* InCs3H6 [I4/m]: DFT (r2SCAN) net moment 0.00 μB/atom
* BiSr2H [P4/nmm]: DFT (r2SCAN) net moment 0.00 μB/atom
* NiFe [R-3m]: DFT (r2SCAN) net moment 1.76 μB/atom; vs measured: Fe0.5Ni0.5 (alloy, Fm-3m): saturation moment per atom 1.69 μB (experimental value quoted from Swartzendruber et al.)
* In2ZnPbSe4 [I222]: r2SCAN+rVV10 net moment 0.00 μB/atom
* KPdCrF6 [F-43m]: DFT (r2SCAN) net moment 0.56 μB/atom
* Co2MnTiC [P4/mmm]: DFT (r2SCAN) net moment 1.27 μB/atom
* palladium(II) chloride (PdCl2) [Cccm]: r2SCAN+rVV10 net moment 0.00 μB/atom
* Pt3Ti2Hf3C [Cmcm]: DFT (r2SCAN) net moment 0.00 μB/atom
* Ni2CeSb2 [I4/mmm]: DFT (r2SCAN) net moment 0.00 μB/atom
* Mn2BeO4 [Pnma]: r2SCAN+U net moment 0.57 μB/atom
* W4TiC5 [R-3m]: DFT (r2SCAN) net moment 0.00 μB/atom
* CdBaOS [Pnma]: DFT (r2SCAN) net moment 0.00 μB/atom
* Mg4MnS5 [I4/mmm]: DFT (r2SCAN) net moment 0.00 μB/atom
* NiMgK2F6 [P4/mmm]: r2SCAN+rVV10 net moment 0.00 μB/atom
* Ga4CeCa [P6/mmm]: DFT (r2SCAN) (remark: the magnetic order is undecided) net moment 0.00 μB/atom
* FeCs2SbSe4 [C2/m]: r2SCAN+rVV10 net moment 0.00 μB/atom
* Sn2Rh3Ge2 [I213]: DFT (r2SCAN) net moment 0.00 μB/atom
* Ga3In2P3S3 [Pmm2]: DFT (r2SCAN) net moment 0.00 μB/atom
* CsNaSnAs2 [I-4m2]: r2SCAN+rVV10 net moment 0.00 μB/atom
* Os3UB2 [P6/mmm]: DFT-PBE net moment 0.00 μB/atom
* CuKBrCl2 [I4/mcm]: r2SCAN+rVV10 net moment 0.00 μB/atom
* NiCuNa2Cl6 [P21/c]: r2SCAN+rVV10 net moment 0.00 μB/atom
* KOH·4H2O [P1]: r2SCAN+rVV10 net moment 0.00 μB/atom
* Pt8Ti [I4/mmm]: DFT-PBE net moment 0.00 μB/atom
* AlPtLa [P-6m2]: DFT (r2SCAN) net moment 0.00 μB/atom
* MnCoK2O4 [C2221]: DFT (r2SCAN) net moment 0.00 μB/atom
* Cr5TeI8 [C2/m]: DFT (r2SCAN) net moment 0.00 μB/atom
* lithium indium diselenide (LiInSe2) [Pna21]: hybrid DFT (HSE06) net moment 0.00 μB/atom
* molybdenum trifluoride (MoF3) [R-3c]: r2SCAN+U net moment 0.00 μB/atom
* FeRb2F5 [P4/mmm]: DFT (r2SCAN) net moment 0.00 μB/atom
* IrCs4O4 [C2/m]: r2SCAN+rVV10 net moment 0.00 μB/atom
* Co2BaCsO6 [P4/nmm]: DFT (r2SCAN) net moment 0.74 μB/atom